[r2SCAN] Sc2NbGaC (P4/mmm) (remark: without LO-TO splitting): highest-frequency Γ mode without LO–TO splitting = 646 1/cm
[rVV10] ZrS2 (R-3m, #166), +1% biaxial strain in the (0001) plane, other dimensions held (remark: without LO-TO splitting): highest-frequency Γ mode without LO–TO splitting = 324 1/cm [measured: unstrained ZrS2 (P-3m1): highest zone-centre phonon = 335 cm⁻¹ (Raman at room temperature)]
[HSE06] Sc2ZnGeO6 (R3, #146) (remark: without LO-TO splitting): highest-frequency Γ mode without LO–TO splitting = 682 1/cm
[HSE06] MnAu2Ga (Fm-3m, #225), +2.4% uniaxial strain along [110] (remark: without LO-TO splitting): highest-frequency Γ mode without LO–TO splitting = 172 1/cm
[MACE-MPA-0 (machine-learned potential)] Mg7S5SeTe (R3m, #160) (remark: without LO-TO splitting): highest-frequency Γ mode without LO–TO splitting = 360 1/cm
[r2SCAN] Sn2AsI (R-3m), on the lattice of Pb2AsI (remark: without LO-TO splitting): highest-frequency Γ mode without LO–TO splitting = 126 1/cm
[PBEsol] Pt4Zn6LiAu (I4/mmm, #139) (remark: without LO-TO splitting): highest-frequency Γ mode without LO–TO splitting = 355 1/cm
[rev-vdW-DF2] rock-salt CdO, -1.5% biaxial strain in the (110) plane (remark: without LO-TO splitting): highest-frequency Γ mode without LO–TO splitting = 298 1/cm [measured: unstrained CdO (rocksalt, Fm-3m): highest zone-centre phonon = 262 cm⁻¹ (infrared measurements)]
[PET-OMat-S (machine-learned potential)] AuBiS2 (R-3m), +1.5% biaxial strain in the (0001) plane (remark: without LO-TO splitting): highest-frequency Γ mode without LO–TO splitting = 371 1/cm
[r2SCAN] Ag5Al (P4/mmm, #123), at 1.5 GPa (remark: without LO-TO splitting): highest-frequency Γ mode without LO–TO splitting = 251 1/cm
[r2SCAN] AuCu2AsTe4 (I-42m, #121) (remark: without LO-TO splitting): highest-frequency Γ mode without LO–TO splitting = 191 1/cm
[r2SCAN+D3(BJ)] TiPt2S2Se4 (P3m1, #156) (remark: without LO-TO splitting): highest-frequency Γ mode without LO–TO splitting = 331 1/cm
[PBEsol] HfTa3Rh4 (Cm) (remark: without LO-TO splitting): highest-frequency Γ mode without LO–TO splitting = 211 1/cm
[HSE06] Ca2TaNO3 (Cmcm), on the lattice of Sr2TaNO3 (remark: without LO-TO splitting): highest-frequency Γ mode without LO–TO splitting = 1015 1/cm
[r2SCAN] Ru4PtAl5 (P4/mmm, #123), on the lattice of Co4PtAl5 (remark: without LO-TO splitting): highest-frequency Γ mode without LO–TO splitting = 420 1/cm
[PET-OMat-S (machine-learned potential)] TaHfMo4 (P-3m1) (remark: without LO-TO splitting): highest-frequency Γ mode without LO–TO splitting = 217 1/cm
[r2SCAN] Sr4YSc7O16 (Pm), at 4 GPa (remark: without LO-TO splitting): highest-frequency Γ mode without LO–TO splitting = 670 1/cm
[MACE-MPA-0 (machine-learned potential)] Mn8B3C (P422, #89) (remark: without LO-TO splitting): highest-frequency Γ mode without LO–TO splitting = 458 1/cm
[PET-OMAD-S (machine-learned potential)] Sr2GaPO6 (Fm-3m, #225) (remark: without LO-TO splitting): highest-frequency Γ mode without LO–TO splitting = 809 1/cm
[r2SCAN] Ag2CdSiO4 (I-42m, #121) (remark: without LO-TO splitting): highest-frequency Γ mode without LO–TO splitting = 875 1/cm
[PBEsol] CaAgGeSi2 (I4mm) (remark: without LO-TO splitting): highest-frequency Γ mode without LO–TO splitting = 293 1/cm
[r2SCAN] Ni2AuIn (P4/mmm, #123) (remark: without LO-TO splitting): highest-frequency Γ mode without LO–TO splitting = 222 1/cm
[PBEsol] ordered Ba0.5Ca0.5F (R-3m, #166), +0.8% uniaxial strain along [11-20] (remark: without LO-TO splitting): highest-frequency Γ mode without LO–TO splitting = 310 1/cm
[PBEsol] GeO2 (P21/c, #14), on the lattice of TiO2 (remark: without LO-TO splitting): highest-frequency Γ mode without LO–TO splitting = 811 1/cm [measured: unstrained GeO2 (rutile, P42/mnm): highest zone-centre phonon = 870 cm⁻¹ (B2g Raman)]